DFT results

LaCN2Cl (P2_1/m) | optPBE-vdW | volume per atom 16.3 Å³ per atom [lab value: volume 15.92 Å³/atom (diffraction)]